[PBE] c-HfO2: formation energy = -3.48 eV per atom; vs measured: HfO2 (monoclinic, P21/c): formation enthalpy -1144.7 kJ/mol (298 K)
[optB88-vdW] rock-salt TaC in Fm-3m: volume = 11.2 Å³ per atom; vs measured: volume 11.04 Å³/atom (diffraction)
[SevenNet-l3i5 (machine-learned potential)] MoCoIr in Imma: formation energy = -0.07 eV per atom
[PBEsol] CoNi6Cu in P4/mmm, uniaxial strain ∥ [001]: +1.6%: volume = 10.5 Å³ per atom
[PBE] rutile-type IrO2, uniaxial strain ∥ [001]: +1%: density of states within about 0.2 eV of the Fermi level = 0.519 states/eV per atom, energy relative to the unstrained cell = 1.644 meV/atom, uniaxial stress, positive in tension = 4.919 GPa
[PBE] CuZr in Cm: density of states within about 0.2 eV of the Fermi level = 0.986 states/eV per atom
[PBEsol] LiBiSeTe in Pmn2_1, under uniaxial strain of +3% in the [001] direction, other dimensions fixed: mean distance to the nearest neighbour = 2.702 Å, shortest distance from Bi to its first shell of neighbours = 2.777 Å, longest distance from Bi to its first shell of neighbours = 3.599 Å
[LDA] HfWN2 in P3m1 (remark: doubtful: it includes the strain energy of another functional's geometry): formation energy = -0.93 eV per atom
[LDA] MgZn2O3 in Imm2, -1.6% biaxial strain in the (001) plane: energy relative to the unstrained cell = 1.792 meV/atom, mean in-plane stress, positive in tension = -1.614 GPa
[MACE-MPA-0 (machine-learned potential)] rock-salt YSe in Fm-3m, -2.4% biaxial strain in the (001) plane: lowest optical phonon at the zone centre (negative if imaginary) = 163.3 cm⁻¹
[rigid-ion Morse (force field)] Mg3Zn5O8 in Pm, +2% uniaxial strain along [001]: energy relative to the unstrained cell = 1.563 meV/atom, uniaxial stress, positive in tension = 2.155 GPa
[RPBE] CoNi3Si8 in Pmmm (remark: doubtful: it includes the strain energy of another functional's geometry): formation energy = -0.34 eV per atom
[PBE] YLaAl2O6 in P-3m1: elastic constant C13 = 136.7 GPa, elastic constant C33 = 256.0 GPa, elastic constant C44 = 112.7 GPa, Poisson's ratio (Hill average) = 0.337, longitudinal speed of sound in a polycrystal = 6.904 km/s, transverse speed of sound in a polycrystal = 3.422 km/s
[SevenNet-0 (machine-learned potential)] BaPb3 in Pm-3m, on the lattice of CaPb3 (remark: without LO-TO splitting): highest zone-center phonon = 97 cm⁻¹
[HSE06@PBE] Al2GaP2As in Imm2: calculated band gap = 2.16 eV
[PBEsol] Zn3In2Si3N8 in Pm: electron effective mass = 0.22 electron masses
[SevenNet-l3i5 (machine-learned potential)] SnSrHf2O6 in Amm2: formation energy = -2.94 eV per atom
[PBEsol] GeSSe, nanosheet, biaxial in-plane strain ε = +3%: mean distance to the nearest neighbour = 2.498 Å, height between the outermost atoms = 2.839 Å, shortest distance from S to its first shell of neighbours = 2.472 Å, longest distance from S to its first shell of neighbours = 2.472 Å
[PBEsol] ZrTiNbN3 in Imm2, -2.4% biaxial strain in the (001) plane: longest distance from Ti to its first shell of neighbours = 2.171 Å, strain normal to the (001) plane = 1.946 %
[WC] Hg2SSe in P3m1: volume = 27.9 Å³ per atom
[MACE-MPA-0 (machine-learned potential)] CoPt3Si4 in I4mm: bulk modulus = 203 GPa
[PBE+U] SrSmCoO4 in Cmcm: lattice constant a = 5.337 Å, lattice constant b = 12.17 Å, lattice constant c = 5.357 Å
[PBEsol] Cd3ZnTe4 in P-43m: volume = 32.6 Å³ per atom
[PBE] NaCo5O3F5 in Cm, uniaxial strain ∥ [010]: -3% (remark: not the ground state): magnetic moment = 1.05 μB per atom
[LDA] InFeSe2 in I4/mcm (remark: doubtful): formation energy = -0.19 eV per atom
[PBEsol] MnP-type FeAs in Pnma: volume = 12.9 Å³ per atom; vs measured: volume 13.81 Å³/atom (diffraction)
[r²SCAN+rVV10] InB2N3 in P6_3/mcm: electron effective mass = 0.80 electron masses
[PBEsol] NaYS2 in R-3m: shear modulus (Hill average) = 31.82 GPa, Young's modulus (Hill average) = 78.39 GPa, elastic constant C11 = 111.3 GPa, elastic constant C12 = 29.10 GPa, elastic constant C13 = 25.27 GPa
[LDA] rock-salt RbF in Fm-3m: volume = 20.3 Å³ per atom; vs measured: volume 22.43 Å³/atom (diffraction)
[rigid-ion Morse (force field)] theta-Al2O3 in C2/m, uniaxial strain ∥ [001]: -1.2%: volume = 8.9 Å³ per atom; vs measured: unstrained Al2O3 (C2/m): volume 9.37 Å³/atom (diffraction)
[HSE06] PbFI, nanosheet, biaxial in-plane strain ε = +0.75%: calculated smallest direct gap = 3.620 eV
[PET-OMat-S (machine-learned potential)] PbSi5C6 in P31m: formation energy = 0.08 eV per atom